crystal & space group & case & functional & remark & result & experiment \\
\hline
Al$_{2}$GaIn$_{2}$N$_{8}$Y$_{3}$ & Cm, #8 & uniaxially strained by +2.4% along [100] & PBEsol & - & directional harmonic mean hole mass ⟨1/m$_{h}$*⟩⁻¹ 1.138 m₀; strain energy 5.712 meV per atom; uniaxial stress (tension positive) 6.126 GPa & - \\
MnP-type NiSi & Pnma & +4.5% shear strain between [010] and [100] & LDA & - & ⟨d$_{NN}$⟩ 2.242 Å; shortest bond length from Si to its first coordination sphere 2.242 Å; maximum first-shell Si–neighbour separation r$_{max}$ 2.686 Å & - \\
B$_{6}$Ba$_{2}$MgO$_{12}$ & R$\bar{3}$, #148 & under an applied pressure of 4.5 GPa & PBEsol & - & calculated band gap E$_{g}$ 5.44 eV & B6Ba2MgO12 (R-3) at ambient pressure: optical gap 6.97 eV (single crystal, UV transmission cut-off) \\
C$_{8}$Mo$_{3}$Si$_{5}$ & P3m1, #156 & -0.75% isotropic strain within the (0001) plane & r²SCAN & - & out-of-plane strain normal to (0001) 0.372 % & - \\
CaMnSb$_{2}$ & I4/mmm, #139 & - & PET-OMat-S (machine-learned potential) & not the ground state & elastic modulus C$_{44}$ 13.91 GPa & - \\
antiferrodistortive strontium titanium oxide & - & -3.6% isotropic strain within the (001) plane & PBE & doubtful & directional harmonic mean hole mass ⟨1/m$_{h}$*⟩⁻¹ 4.512 m₀ & - \\
tetragonal BaTiO3 & P4mm & -2% biaxial strain in the (110) plane & rigid-ion Morse (force field) & doubtful & strain energy 11.62 meV per atom; ⟨σ$_{∥}$⟩ (tension positive) -7.475 GPa & - \\
Cu5Al3 & P-6m2 & - & PBE & - & a 4.102 Å; lattice constant c 7.556 Å; volumetric mass density 6.013 g cm⁻³; ⟨d$_{NN}$⟩ 2.424 Å & - \\
AsGa$_{5}$Sb$_{4}$ & R3m, #160 & - & PBEsol & - & DOS near E$_{F}$ (about ±0.2 eV) 0.028 states/eV per atom & - \\
EuZnS2 & R-3m & - & MACE-MPA-0 (machine-learned potential) & - & bulk modulus K 65 GPa & - \\
CuPtTi$_{2}$ & P4mm, #99 & - & PBEsol & - & formation energy from the elements -0.50 eV/atom & - \\
CNbPbSn & P3m1, #156 & under an applied pressure of 3 GPa & PET-MAD-S 1.6 (machine-learned potential) & - & volume per atom 20.4 Å3/atom & - \\
GePd$_{4}$Si & P$\bar{6}$m2, #187 & - & PBE & - & a 4.251 Å; lattice constant c 5.708 Å; volumetric mass density 9.787 g cm⁻³; ⟨d$_{NN}$⟩ 2.573 Å & - \\
AlIn$_{3}$O$_{6}$ & R3, #146 & -3.6% isotropic strain within the (0001) plane & MACE-MPA-0 (machine-learned potential) & - & strain energy 35.71 meV per atom; ⟨σ$_{∥}$⟩ (tension positive) -13.84 GPa & - \\
δ-TiCu & P4/mmm & +2.4% uniaxial strain along [100] & PET-OMat-S (machine-learned potential) & - & strain energy -2.216 meV per atom; uniaxial stress (tension positive) -1.234 GPa & - \\
CoNi$_{4}$Si$_{10}$ & R$\bar{3}$m, #166 & uniaxially strained by +0.75% along [0001] & SevenNet-0 (machine-learned potential) & - & volume per atom 13.3 Å3/atom & - \\